DFT results

Formula, Symmetry, Case, Functional, Remark, Result, expt.
NbW3, No. 71, -, PBEsol, -, volume 16 Å³/atom, -
MgTi3N, No. 221, -, SevenNet-0 (machine-learned potential), -, volume 15 Å³/atom, -
LiBaAs, No. 194, -, r²SCAN, -, formation energy -1.2 eV/atom, -
KRb3Pt2H4, P-4m2, -, r²SCAN, -, volume 26 Å³/atom, -
Sc3As2Se, Immm, -, HSE06, -, volume 20 Å³/atom, -
NbRuIrCo, No. 47, "under biaxial strain of +1.6% in the (001) plane, other dimensions fixed", r²SCAN, -, lowest optical phonon at the zone centre (negative if imaginary) 131.4 cm⁻¹, -
YTiO, No. 129, -, OFR2, -, formation energy -2.0 eV/atom, -
Ga3AlPN3, Pm, +1.6% uniaxial strain along [100], r²SCAN, -, lattice constant a 5.513 Å; lattice constant b 3.313 Å; lattice constant c 5.783 Å; density 4.861 g/cm³; mean distance to the nearest neighbour 1.999 Å; shortest distance from P to its first shell of neighbours 2.213 Å, -
MgZn2O3, I-4m2, +2% biaxial strain in the (001) plane, r²SCAN, -, calculated band gap 1.9 eV, "MgZn2O3 (alloy, P63mc): band gap 3.99 eV (film, optical transmission)"
ZrRhNiIn, No. 216, -, LDA, -, density of states within about 0.2 eV of the Fermi level 0.748 states/eV per atom; mean Fermi velocity 3.715 10⁵ m/s, -
ordered Hf0.25Zr0.5Ti0.25O2, No. 44, -, PBEsol, -, calculated smallest direct gap 2.732 eV, -
TiPtSi, No. 216, at 6 gigapascals, PBEsol+DMFT, -, calculated band gap 0.9 eV, -
NiSi2, Fm-3m, +2.25% shear strain between [110] and [001], GFN1-xTB (tight binding), -, lowest optical phonon at the zone centre (negative if imaginary) 172.2 cm⁻¹, -
YAuP2, No. 119, fixed YNiP2 cell, SOGGA11, -, "resistivity times mean free path, ρλ (in the basal plane) 25.18 10⁻¹⁶ Ω m²; resistivity times mean free path, ρλ (along c) 34.14 10⁻¹⁶ Ω m²", -
ordered MgSe0.5Te0.5, No. 156, shear strain of +4.5% between the [0001] and [1-100] directions, r²SCAN, -, energy relative to the unstrained cell 2.481 meV/atom; shear stress 0.585 GPa, -
O, No. 136, -, rVV10, without LO-TO splitting, highest zone-center phonon 1500 cm-1, -